Calculated properties

Hf2Ti2Si3Ge (space group Pm) by SevenNet-l3i5 (machine-learned potential) (remark: without LO-TO splitting) -> top optical phonon 409 cm-1
Si2CN4 (space group Aea2), (001) plane strained biaxially by +3.6% by GFN1-xTB (tight binding) -> hole mass (harmonic mean over directions) 2.114 m_e, energy relative to the unstrained cell 36.41 meV/atom, mean in-plane stress, positive in tension 10.96 GPa
KBaPbNbO6 (space group F-43m) by PBEsol -> energy of formation -2.24 eV/atom
MoSiC2 (space group P3m1), +1.5% uniaxial strain along [0001] by PBEsol -> volume 11.6 Å³/atom
SnSe, sheet, +2% biaxial strain in its plane by PBEsol (remark: doubtful: the k-points may have missed a band edge, or a crossing of bands) -> electron affinity 3.59 eV
alpha-quartz SiO2 (space group P3_221) by HSE06 -> theoretical smallest direct gap 7.876 eV; vs lab value: SiO2 (P42/mnm): optical gap 8.75 eV (single crystal, 290 K, optical absorption threshold)
BaPdCdCu (space group F-43m) by SevenNet-0 (machine-learned potential) -> energy of formation -0.16 eV/atom
Te (space group P3_221), under an applied pressure of 4 GPa by PBEsol -> volume 29.1 Å³/atom; vs lab value: Te (P3121) at ambient pressure: volume 34.00 Å³/atom (diffraction)